Simulation summary

ordered Ga0.5Al0.5P [R3m], -1.5% biaxial strain in the (11-20) plane by PBEsol => volume per atom 19.9 Å³/atom
SnSi3O8 [C2] by rigid-ion Morse (force field) => shear modulus (VRH average) 21.62 GPa, Young's modulus (Voigt–Reuss–Hill average) 37.57 GPa
CdPSe3, 2D slab, +1% biaxial strain in its plane by PET-MAD-S 1.6+D3(BJ) (machine-learned potential) (remark: doubtful) => strain energy 1.539 meV/atom, mean normal membrane stress (tension positive) 0.657 N/m
YAl2 [Fd-3m], at 0.5 GPa by LAK => DOS within ~0.2 eV of E_F 0.514 states/eV per atom
willemite-II silicon nitride [I-43d], +1% uniaxial strain along [001] by PBE (remark: without LO-TO splitting) => maximum zone-center phonon frequency (no LO-TO splitting) 904 cm⁻¹ [experiment: unstrained Si3N4 (P63/m): highest zone-centre phonon = 1047 cm⁻¹ (Raman)]
NiFe2Co [I4/mmm] by PBE => DOS within ~0.2 eV of E_F 0.975 states/eV per atom, average v_F 2.994 10⁵ m/s, spin polarization P close to the Fermi level -52.92 %, maximum site-projected spin moment 2.586 μB
ZnAl2P2I2 [C2], +1% biaxial strain in the (001) plane by PBE => effective mass of electrons 0.46 m₀
Cu2Al3 [Immm], -0.8% uniaxial strain along [100] by PW91 => DOS within ~0.2 eV of E_F 0.349 states/eV per atom